compound	space group	system	experiment	functional	remark	result
HgYb	Pm-3m	-	volume 26.05 Å³/atom (diffraction)	PET-OMat-S (machine-learned potential)	-	volume 24.5 Å³/atom
ordered AlAs0.5Sb0.5	C2/m	Ge on the Sb site (Ge_Sb), 1 of 18 replaced	-	r²SCAN	doubtful: it includes the strain energy of another functional's geometry	substitution energy 0.45 eV
LuMoN3	R3c	-	-	GGA-PBEsol	-	volume 11.9 Å³/atom
AgAs2In3Se2	P-4m2	neutral Ag vacancy defect (Vac_Ag), 32-site supercell, all Δμ = 0 relative to the elemental phases	-	r²SCAN+D3(BJ)+SOC	-	formation energy 0.79 eV
Co4Fe	P-6m2	Pd on the Co site (Pd_Co) (site 1 of 5), 12.5% Pd doping	-	GGA-PBEsol	-	density of states within about 0.4 eV of the Fermi level 1.194 states/eV per atom; spin polarisation near the Fermi level -34.45 %; net spin moment of the cell 16.35 μB; largest spin moment on one atom 2.586 μB
InAl3P4	Pc	-	-	HSE06	-	computed widest gap near the Fermi level 2.537 eV; computed gap between filled and empty levels 2.537 eV
tetragonal zirconia	-	-	a = 5.11 Å (tetragonal, face-centred fluorite-type cell)	r²SCAN	doubtful: two programs disagree under PBEsol	lattice constant a 3.603 Å; lattice constant c 5.226 Å; mean distance to the nearest neighbour 2.077 Å
Al3FeMn2	P4/mmm	(101) surface plane, 5.4 Å thick	-	HSE06	doubtful: it includes the strain energy of another functional's geometry	surface energy 1.04 J/m2
Ti2Nb2CN3	P4mm	-	-	PET-OMat-S (machine-learned potential)	without LO-TO splitting	highest zone-center phonon frequency 589 cm-1
CdFrI3	C2/m	-	-	GGA-PBEsol	-	transverse speed of sound in a polycrystal 0.781 km/s; elastic Debye temperature 72.28 K
Cu3NiSc4	P4/mmm	neutral Sc vacancy defect (Vac_Sc) (8-fold site), 32 atoms/cell	-	HISS	-	density of states within about 0.4 eV of the Fermi level 0.550 states/eV per atom
RbHS	R3m	(11-20) surface, 15.5 Å film	-	optB86b-vdW	-	ionization energy 4.75 eV
CaCs2S4Zn2	C2/m	-	-	vdW-DF-C09	-	formation energy -1.61 eV/atom
MoNNa5O4	Cmcm	C on the N site (C_N), 1 of 4 replaced	-	GGA-PBEsol	-	net spin moment of the cell 1 μB
Ba2Sn2S5O	I4/mmm	-	-	SevenNet-l3i5 (machine-learned potential)	doubtful: the cell and its end members may not have kept one structure	energy of mixing from BaSnO3 and BaSnS3 in the Pm-3m structure 38.62 meV/atom
RuPt2Ni2Al5	P4mm	(110) surface, 8.5 Å film	-	HSEsol+SOC	-	work function 4.96 eV